First-principles data

formula & symmetry & functional & bulk modulus [GPa] & experiment \\
\hline
MoReB & Fmmm & r2SCAN & 354 & - \\
Cs7Ag3 & P-3m1 & PBEsol & 5 & - \\
Cs₄SCl₂ & Cmmm, #65 & r²SCAN+rVV10 & 8 & - \\
Mg6VO7 & R-3 & r²SCAN+U & 169 & - \\
PbSb & P6₃/mmc, #194 & LDA & 53 & - \\
Be₃V₂O₈ & P4̄, #81 & r2SCAN & 85 & - \\
BiSb3Te6 & R-3m & r²SCAN+rVV10 & 30 & BiSb3Te6 (alloy, R-3m): bulk modulus 39 GPa (ultrasonic pulse-echo) \\
InGaSe₃ & P3m1, #156 & r²SCAN+rVV10 & 37 & - \\